Simulation summary

* CdZnSe2 in P3m1, +1% biaxial strain in the (0001) plane, other dimensions held: PET-MAD-S 1.6 (machine-learned potential) (remark: without LO-TO splitting) highest Γ-point phonon frequency 202 cm⁻¹
* hexagonal close-packed Li, (11-20) plane strained biaxially by +1.2%: DFT (PBEsol) (remark: without LO-TO splitting) highest Γ-point phonon frequency 309 cm⁻¹
* CoPdNi2Ge4 in Pm, No. 6: SevenNet-0 (machine-learned potential) (remark: without LO-TO splitting) highest Γ-point phonon frequency 258 cm⁻¹
* AgCuS in Cmcm, -2.4% biaxial strain in the (010) plane: PET-OMAD-S+D3(BJ) (machine-learned potential) (remark: doubtful: it relaxed to a cell whose proportions differ from the given one's by over 8%; without LO-TO splitting) highest Γ-point phonon frequency 329 cm⁻¹
* CaBe2CS in P3m1, No. 156: PBEsol+D3(BJ) (remark: doubtful; without LO-TO splitting) highest Γ-point phonon frequency 852 cm⁻¹
* GeSb2Te4, two-dimensional crystal: PET-OMat-S (machine-learned potential) (remark: without LO-TO splitting) highest Γ-point phonon frequency 169 cm⁻¹
* RhNiCu in I4mm: SevenNet-0 (machine-learned potential) (remark: without LO-TO splitting) highest Γ-point phonon frequency 256 cm⁻¹
* Ce2YScO6 in P3m1: SevenNet-0 (machine-learned potential) (remark: without LO-TO splitting) highest Γ-point phonon frequency 445 cm⁻¹
* VTaO4 in R-3m: PET-OMat-S+D3(BJ) (machine-learned potential) (remark: without LO-TO splitting) highest Γ-point phonon frequency 679 cm⁻¹
* PbSnSeTe in R3m, No. 160, (0001) plane strained biaxially by -2.4%: PET-OMat-S (machine-learned potential) (remark: without LO-TO splitting) highest Γ-point phonon frequency 139 cm⁻¹
* HfSi5Ge5C in Cm, No. 8: PET-OMAD-S (machine-learned potential) (remark: without LO-TO splitting) highest Γ-point phonon frequency 704 cm⁻¹
* As2S3, two-dimensional crystal, in-plane uniaxial ε = +2%, ⊥ shortest lattice translation, other dimensions kept constant: DFT (PBEsol) (remark: without LO-TO splitting) highest Γ-point phonon frequency 398 cm⁻¹
* Sc2InN3 in P-3m1, No. 164, under 3 GPa: SevenNet-l3i5 (machine-learned potential) (remark: without LO-TO splitting) highest Γ-point phonon frequency 629 cm⁻¹
* Ga2NP in P3m1, No. 156: PET-OMat-S (machine-learned potential) (remark: without LO-TO splitting) highest Γ-point phonon frequency 532 cm⁻¹
* Cd2HgZn3S6 in P3m1: MACE-MPA-0+D3(BJ) (machine-learned potential) (remark: without LO-TO splitting) highest Γ-point phonon frequency 326 cm⁻¹
* double perovskite Ba2CaMoO6, (001) plane strained biaxially by +3%: DFT (PBE) (remark: without LO-TO splitting) highest Γ-point phonon frequency 754 cm⁻¹ [experiment: unstrained Ba2CaMoO6 (Fm-3m): highest zone-centre phonon = 802 cm⁻¹ (powder, Raman)]